- rocksalt InN: SevenNet-l3i5 (machine-learned potential) (remark: without LO-TO splitting) highest optical phonon frequency at Γ 263 cm-1; vs experimental value: InN (F-43m): highest zone-centre phonon = 457 cm⁻¹ (film, Raman scattering)
- Hg4Sn2S4TeSe (Amm2): PET-OMAD-S (machine-learned potential) compression modulus 58 GPa
- zincblende GaN (No. 216), biaxial ε_∥ = -2.4%, (110) plane: PET-OMat-S (machine-learned potential) atomic volume 11.3 A^3/atom; vs experimental value: unstrained GaN (P63mc): volume = 11.52 Å³/atom (diffraction)
- Sr2SbH (No. 123): SevenNet-l3i5 (machine-learned potential) elastic stiffness c44 13.41 GPa
- GaAl4Sb5 (No. 160), biaxial ε_∥ = +0.75%, (0001) plane: DFT (PBE) m_e* 0.05 m_e
- RuCuAl12 (No. 38), pressurized to 10 GPa: DFT (PBEsol) unit-cell edge length a 8.537 Å, lattice parameter b 7.348 Å, c-axis length 6.415 Å, volumetric mass density 4.031 g/cc, mean nearest-neighbour distance 2.490 Å, smallest first-neighbour distance of ruthenium 2.454 Å
- PtNiGeSi (No. 6), biaxial ε_∥ = +3%, (001) plane: WC density of electronic states g(E) within roughly 0.2 eV on either side of the Fermi level 0.332 states/eV per atom
- Ag6InAuS4 (No. 148): DFT (PBE) m_e* 0.36 m_e
- TaMoN2 (No. 44): MACE-MPA-0 (machine-learned potential) compression modulus 394 GPa
- CuGaBSe4 (No. 82): DFT (PBE) density of electronic states g(E) within roughly 0.2 eV on either side of the Fermi level 0.446 states/eV per atom
- Na2La2Si3O10 (No. 139), biaxial ε_∥ = -1.6%, (001) plane: DFT (PBEsol) orientationally averaged effective hole mass (harmonic average) 1.264 m_e, elastic strain energy 6.360 meV/atom, mean in-plane normal stress in the tension-positive convention -6.155 GPa
- β-Si3N4, biaxial ε_∥ = -1.6%, (0001) plane: RPBE direction-averaged optical dielectric constant 4.200; vs experimental value: unstrained Si3N4 (P63/m): electronic permittivity = 4